{"formula": "O6 Pb2 Se1 Te1", "sg": "Pm", "case": "lattice fixed to that of Ba₂TeSeO₆", "xc": "PW91", "computed bandgap energy [eV]": 2.6}
{"formula": "O3 Sc2", "sg": "R3m", "case": "uniaxial strain ε = +2.4% along [112̄0]", "expt.": "unstrained O3 Sc2 (Ia-3): band gap = 6.0 eV (approximate)", "xc": "r2SCAN", "computed bandgap energy [eV]": 3.4}
{"formula": "Br4 Cd3 Cl2", "sg": "P1̄", "case": "ε_biax = -3.6% in the (100) plane", "xc": "LDA", "computed bandgap energy [eV]": 2.7}
{"formula": "Se1 Te1 W1", "case": "isolated sheet", "xc": "r2SCAN", "computed bandgap energy [eV]": 1.4}
{"formula": "Ge2 Pb1 Si1", "sg": "Pmm2", "case": "uniaxial strain ε = +1.5% along [100]", "xc": "LAK", "computed bandgap energy [eV]": 0.0}
{"formula": "Ge2 Hf1 Ti1", "sg": "Amm2", "case": "under +1.5% shear between [001] and [100]", "xc": "PBE", "computed bandgap energy [eV]": 0.0}
{"formula": "Ge1 Si5 W10", "sg": "Fmm2", "case": "uniaxial strain ε = +1.2% along [010]", "xc": "r²SCAN+rVV10", "computed bandgap energy [eV]": 0.0}
{"formula": "As2 Ti1 W1", "sg": "Imm2", "case": "ε_biax = +1% in the (010) plane", "xc": "PBEsol", "computed bandgap energy [eV]": 0.0}
{"formula": "Pb2SSe", "sg": "P4/mmm", "case": "+2% uniaxial strain along [001]", "expt.": "unstrained PbS0.5Se0.5 (alloy, Fm-3m): band gap = 0.33 eV (300 K)", "xc": "HSE06@PBE", "computed bandgap energy [eV]": 0.5}
{"formula": "Cd1 Ge2 O7 Sn1", "sg": "C2", "case": "ε_biax = -1.6% in the (001) plane", "xc": "PBEsol", "computed bandgap energy [eV]": 1.8}
{"formula": "Ga2 In2 Se3 Te1", "sg": "P3m1", "case": "ε_biax = -4.5% in the (0001) plane", "xc": "PBE+D3", "computed bandgap energy [eV]": 0.0}
{"formula": "C2 Nb1 Ta1", "sg": "Pmm2", "xc": "r²SCAN+rVV10", "computed bandgap energy [eV]": 0.0}
{"formula": "β-BiI", "case": "ε_biax = +3% in the (001) plane", "expt.": "BiI (C2/m): band gap = 0.14 eV (ARPES on cleaved)", "xc": "HSE06", "computed bandgap energy [eV]": 0.8}
{"formula": "Ca3 F8 Zn1", "sg": "Cmmm", "xc": "PBE+U", "computed bandgap energy [eV]": 6.3}
{"formula": "Ge3 O8 Si1", "sg": "R3̄", "case": "ε_biax = +2.4% in the (0001) plane, all other strains zero", "xc": "optB88-vdW", "computed bandgap energy [eV]": 1.1}
{"formula": "As1 Ga2 P1", "sg": "P3m1", "expt.": "As1 Ga2 P1 (alloy, F-43m): band gap = 2.0 eV (300 K)", "xc": "GW (G0W0 from PBE)", "computed bandgap energy [eV]": 1.6}
{"formula": "Hf3 S5 Se3 Zr1", "sg": "Pm", "case": "uniaxial strain ε = +1.5% along [100]", "xc": "GLLB-SC", "computed bandgap energy [eV]": 1.3}
{"formula": "SrFe2HfO6", "sg": "R3", "xc": "r²SCANh", "computed bandgap energy [eV]": 3.0}
{"formula": "GeSi2O6", "sg": "C222", "xc": "PBE0", "computed bandgap energy [eV]": 7.4}
{"formula": "Ni2 Pt1", "sg": "I4/mmm", "case": "uniaxial strain ε = +0.8% along [110]", "xc": "PBE", "computed bandgap energy [eV]": 0.0}
{"formula": "Co6 Ge2 Si1", "sg": "P6̄", "case": "lattice fixed to that of Pt₆Ge₂Si", "xc": "r2SCAN", "computed bandgap energy [eV]": 0.0}
{"formula": "Cu1 Ga1 S2", "sg": "P3m1", "case": "ε_biax = -2% in the (101̄0) plane", "expt.": "unstrained Cu1 Ga1 S2 (phase not stated): band gap = 2.4 eV (direct)", "xc": "PBE", "computed bandgap energy [eV]": 0.0}
{"formula": "Cu2 O1 Se1", "sg": "P4̄m2", "case": "ε_biax = -1.6% in the (001) plane", "xc": "PBE", "computed bandgap energy [eV]": 0.0}
{"formula": "Ge1 O8 Si1 Zn4", "sg": "I4̄", "case": "under +2.4% shear between [001] and [100]", "xc": "PBEsol", "computed bandgap energy [eV]": 2.3}